{"compound": "ZrTiNbN3", "space_group": "I4mm", "method": "AM05", "N(E) within ~0.4 eV of EF [states/eV per atom]": 0.440}
{"compound": "half-Heusler ZrIrAs", "space_group": "F-43m", "method": "HSE12s", "computed minimum direct band gap [eV]": 1.220}
{"compound": "Ba2GaO3Cl", "space_group": "P4/nmm", "system": "on the lattice of Ba2InO3Cl", "method": "r2SCAN+D3(BJ)", "remark": "without LO-TO splitting", "top zone-centre optical mode [cm-1]": 636}
{"compound": "Ta2NiSi2", "space_group": "Immm", "method": "GGA-PBEsol", "remark": "without LO-TO splitting", "top zone-centre optical mode [cm-1]": 502}
{"compound": "MgZnO2", "space_group": "Cmmm", "system": "-1.5% biaxial strain in the (001) plane", "method": "r2SCAN0", "computed electronic band gap [eV]": 4.8, "experiment": "Mg0.5Zn0.5O (alloy): band gap 4.5 eV (film, metastable solid solution)"}
{"compound": "Cs2OsO2Cl4", "space_group": "C2/m", "method": "HSE", "lowest optical phonon frequency at Γ (imaginary shown as negative) [cm-1]": 24.85}
{"compound": "tetradymite Bi2Te2S", "system": "-1% uniaxial strain along [11-20]", "method": "DFT-LDA", "energy difference ΔE with respect to the unstrained lattice [meV per atom]": 0.564, "uniaxial normal stress (compression negative) [GPa]": -0.612}
{"compound": "IrGe", "space_group": "P63/mmc", "method": "PET-OMAD-S (machine-learned potential)", "elastic constant C44 [GPa]": 118.0, "νH": 0.372, "polycrystalline longitudinal elastic wave velocity vl [km s⁻¹]": 4.449, "transverse acoustic velocity vT in polycrystalline form [km s⁻¹]": 2.010, "Debye characteristic temperature from elastic data [K]": 268.0, "experiment": "IrGe (orthorhombic MnP-type, Pnma): Debye temperature 158 K (ceramic, calorimetric, low-temperature specific heat fit below 6 K)"}
{"compound": "MgAuGa", "space_group": "F-43m", "method": "GGA-PBEsol", "cell volume per atom [Å3/atom]": 20, "experiment": "MgAuGa (P-62m): volume 17.62 Å³/atom (296 K, diffraction)"}
{"compound": "AgZnInSeS2", "space_group": "P1", "method": "r²SCAN", "electron effective mass m* [m₀]": 0.13}
{"compound": "V3W5", "space_group": "P4/mmm", "method": "SCAN+rVV10", "N(E) within ~0.2 eV of EF [states/eV per atom]": 0.508}
{"compound": "Ti2CdN", "space_group": "Cmcm", "system": "on the lattice of Zr2CdN", "method": "PET-OMat-S (machine-learned potential)", "remark": "without LO-TO splitting", "top zone-centre optical mode [cm-1]": 474}